CuAu-ordered Ga₂PAs, +1% uniaxial strain parallel to [001]
functional: PBE+D3(BJ)
theoretical band gap: 0.91 eV
measured: unstrained Ga2PAs (alloy, F-43m): band gap 2.0 eV (300 K)

Ge₃Si₃N₈ (Pm), +1.5% uniaxial strain parallel to [100]
functional: PBEsol
longest N–neighbour distance in the first coordination sphere: 1.854 angstrom
average transverse strain: -0.425 %

Mn₂Ta₂O₇ (Fd-3m), +0.8% equibiaxial strain in (001)
functional: SevenNet-l3i5 (machine-learned potential)
remark: not the ground state
mean atomic volume: 12.8 Å³ per atom

Al₂NP (P-6m2)
functional: r²SCAN+rVV10
electron effective mass: 0.18 m_0

SrFeF₄ (Cmc2₁)
functional: PBE+U
lattice parameter a: 4.026 angstrom
b: 15.23 angstrom
lattice constant c: 5.852 angstrom

ZrTi₃N₄ (Pm-3m), +1% uniaxial strain parallel to [001]
functional: PBEsol
near-Fermi-level density of states (DOS, window half-width ≈ 0.2 eV): 0.417 states/eV per atom
E_strain: 1.282 meV/atom
uniaxial stress (tension positive): 4.571 GPa

BiSn (Fm-3m), under uniaxial strain of +2% in the [110] direction, other dimensions fixed
functional: PBE
remark: doubtful: the k-mesh, or the interpolation on it, may be too coarse
near-Fermi-level density of states (DOS, window half-width ≈ 0.2 eV): 0.642 states/eV per atom
mean carrier speed at the Fermi energy: 12.31 10⁵ m/s

GeSb₂Se₄, 2D sheet, biaxial in-plane strain ε = +2.4%
functional: r2SCAN
theoretical band gap: 0.00 eV

Sn₂GeSiN₄ (Pmc2₁)
functional: PBE
electron effective mass: 0.29 m_0

Mn3PtRu2Sb3 (P3m1)
functional: PBEsol
magnetic moment: 0.99 Bohr magnetons per atom

InAl₃PAs₃ (Pm)
functional: PBEsol
orientationally averaged effective hole mass (harmonic average): 0.230 m_0

cubic GaP, -1.2% equibiaxial strain in (001)
functional: GFN1-xTB (tight binding)
mean atomic volume: 22.2 Å³ per atom
measured: unstrained GaP (F-43m): volume 20.24 Å³/atom (diffraction)